Ag1 Al2 I1 S3 [Cm] was studied in HSE06 hybrid DFT, where its volumetric mass density equals 3.672 g/cm³, its mean distance to the closest neighbouring atom equals 2.333 angstrom, its lattice parameter a equals 12.86 angstrom, its lattice parameter b equals 3.746 angstrom, its lattice parameter c equals 7.307 angstrom and its angle between the a and c axes of the conventional cell equals 98.63 deg.

Within LDA (VWN), Cu2NiPt [P4/mmm] (on the lattice of Cu2NiCo) is found to have an average v_F of 2.892 10⁵ m/s and a largest atomic spin magnetic moment of 0.000 μB.

Measurements on Bi1 O4 Ta1 (Pnna) find a volume of 13.72 Å³/atom (diffraction). Bi1 O4 Ta1 [P2/c] was studied in r2SCAN meta-GGA, where its volume equals 13.3 A^3/atom.

Ca2AgAs [Fm-3m] was studied in PET-MAD-S 1.6 (machine-learned potential), where its minimum optical phonon frequency ω_min at the Γ point (imaginary modes negative) equals 84.12 cm^-1.